First-principles data

At the HSE06@PBE level, a neutral P vacancy (site 2 of 2) in Al4P3As (space group Amm2) (32-atom cell) shows a calculated widest DOS gap near the Fermi level EF of 1.154 eV, a calculated highest occupied to lowest unoccupied eigenvalue gap of 0.491 eV, a cell spin magnetic moment of 1 μB and a max. atomic spin moment ms of 0.074 μB.
According to r2SCAN meta-GGA, zincblende SnGe has a K0 of 55 GPa.
According to PBE+D3(BJ), a sheet of β-GaSe (space group P63/mmc) (4 layers) has a calculated band-gap energy of 1.2 eV. Measurements on GaSe (P63/mmc) find a band gap of 3.5 eV (film, doped, 1 layer, 77 K, scanning tunnelling spectroscopy).
According to r2SCAN meta-GGA, the (11-20) facet of Ge3C (space group No. 156) (film thickness 3.6 Å) has a work function φ of 4.5 eV.
According to PBE+D3, a neutral Al-on-P antisite defect (Al_{P}) in AlPS2Se2 (space group No. 81) (24-atom supercell, referenced to the pure elements) (remark: doubtful: it includes the strain energy of another functional's geometry) has an E_form of 0.1 eV.
According to DFT-LDA, Co2NiSi6 (space group No. 164) has an electronic DOS in a window of about ±0.4 eV centered on the Fermi energy of 0.223 states/eV per atom.
At the HSE06@PBE level, the (11-20) facet of SrFCl (space group No. 194) (film thickness 4.1 Å) shows a calculated min. direct gap of 7.202 eV.
At the DFT (PBE) level, the (010) facet of Sc3AlN4 (space group No. 12) (film thickness 4.7 Å) shows a surface formation energy of 2.8 J/m^2.
At the PET-OMat-S+D3(BJ) (machine-learned potential) level, a two-dimensional (2D) nanosheet of InS (space group No. 194) (1-layer-thick film) shows a ΔEf of -0.5 eV/atom.
At the WC level, a neutral Sr vacancy (6-fold site) in Sr2SbCl (space group P3m1) (36-atom cell, from the pure elements) shows an E_form of 4.3 eV.
At the DFT (PBE) level, MnZnTe2 (space group P-3m1) shows a net spin moment of 1.2 μ_B/atom.
At the DFT-LDA level, the (001) facet of S phase (MgCuAl2) (film thickness 10.7 Å) (remark: doubtful: it includes the strain energy of another functional's geometry) shows a surface formation energy of 1.7 J/m^2.
According to PET-OMat-S (machine-learned potential), the (010) facet of HfWCo2Si2 (space group No. 26) (film thickness 21.2 Å) has a surface formation energy of 2.5 J/m^2.
At the DFT (PBEsol) level, Sr3As4 (space group Fdd2) shows a ΔEf of -1.0 eV/atom.
According to DFT (PBE), the (11-20) facet of In2PSb (space group No. 160) (film thickness 6.7 Å) has a mean NN distance of 2.644 Å, a film thickness measured between the outermost atomic centers of 5.279 Å and a minimum atomic pair distance r_min of 2.544 Å.
At the DFT (PBE) level, a neutral Zr-on-Ba antisite in cubic BaZrO3 (space group Pm-3m) (40-atom cell, from the pure elements) shows an E_form of 3.8 eV.
At the DFT-LDA level, a sheet of gamma-InSe (space group R3m) (1 layer) shows a conduction-band effective mass of 0.17 m_0.
According to PET-OMat-S (machine-learned potential), B substituting for Si (B_{Si}) (site 2 of 2) in α-Si3N4 (space group No. 159) (1/12 substitution) has a substitutional energy of 2.1 eV.
At the PET-MAD-S 1.6 (machine-learned potential) level, TiIrSi2 (space group P21/m) (remark: without LO-TO splitting) shows a highest optical phonon frequency at Γ of 446 1/cm.
According to r2SCAN meta-GGA, the (010) facet of Pd2SiGe (space group No. 26) (film thickness 6.2 Å) has an electronic DOS in a window of about ±0.2 eV centered on the Fermi energy of 0.432 states/eV per atom.
At the DFT (PBEsol) level, the (001) facet of CoWP (space group No. 62) (film thickness 10.0 Å) shows a surface formation energy of 2.8 J/m^2.
According to DFT (PBE), Sn2CGe (space group R3m) has an electronic DOS in a window of about ±0.2 eV centered on the Fermi energy of 0.187 states/eV per atom and a mean Fermi velocity ⟨vF⟩ of 4.450 10⁵ m/s.
According to DFT (PBEsol), Si6SnGe5 (space group P31m) has a cell volume per atom of 22 Å³/atom.
According to DFT (PBE), Sc2AlN3 (space group P4/nmm) has a unit-cell parameter a of 3.135 Å and a cell length c of 12.96 Å.
According to DFT-LDA, a (001)-cut slab of WGeSi (~12 Å slab cut parallel to {101} of the tetragonal parent structure, with Ti occupying the outermost Ge sites) has an electronic DOS in a window of about ±0.2 eV centered on the Fermi energy of 0.727 states/eV per atom.
At the rVV10 level, SnPbGe2Se4 (space group No. 6) shows a unit-cell parameter a of 4.519 Å, a lattice constant b of 4.129 Å, a cell length c of 11.60 Å, a ρ_calc of 6.036 g cm⁻³, a mean NN distance of 2.670 Å and a nearest-neighbor distance averaged over Se atoms of 2.618 Å.
According to DFT-LDA, Mn substituting for Fe (site 4 of 6) in Fe9CoPt2 (space group P2/m) (11.1% Mn) has an electronic DOS in a window of about ±0.4 eV centered on the Fermi energy of 1.059 states/eV per atom, a spin polarization near the Fermi level of -20.82 %, a cell spin magnetic moment of 25.99 μB and a max. atomic spin moment ms of 2.805 μB.
According to r2SCAN+D3(BJ), a two-dimensional (2D) nanosheet of hexagonal GaTe (space group No. 194) (1-layer-thick film) (remark: doubtful: it includes the strain energy of another functional's geometry) has a ΔEf of -0.4 eV/atom.
At the DFT (PBE) level, P substituting for Si (P_{Si}) (site 2 of 3) in Ge11Si3 (space group No. 8) (1/9 substitution) (remark: doubtful) shows a substitutional energy of 0.3 eV.
At the DFT (PBEsol) level, the (10-10) facet of NiAs-type VP (film thickness 10.7 Å) shows a mean NN distance of 2.339 Å, a film thickness measured between the outermost atomic centers of 9.845 Å and a minimum atomic pair distance r_min of 2.291 Å.
According to HSE06@PBE, Ge2Bi2S2Te3 (space group No. 8) (remark: doubtful: the k-points may have missed a band edge, or a crossing of bands) has a calculated band-gap energy of 0.4 eV.
According to optB88-vdW, Sn2Ge2Se3Te (space group No. 6) has a calculated min. direct gap of 0.678 eV.